Simulation summary

Task: estimate the optB88-vdW result for ordered Sn0.125Si0.875C (No. 160) (sheared by +3.6% between the [0001] and [1-100] axes).
Answer: calculated min. direct gap 2.478 eV

Q: What does GW (G₀W₀@PBE) give for Nb1 O4 Sc1 (No. 115) (pressurized to 12 GPa)?
A: The calculated min. direct gap is 3.340 eV.
Experiment gives Nb1 O4 Sc1 (monoclinic wolframite-type, P2/c) at ambient pressure a band gap of 4.8 eV (powder, UV-vis diffuse reflectance).

Task: estimate the mBJ result for CsCuF2 (R-3m).
Answer: calculated min. direct gap 1.467 eV

Task: estimate the HSE06@PBE result for Ga1 N5 O14 (No. 82) (pressurized to 3 GPa).
Answer: calculated min. direct gap 4.211 eV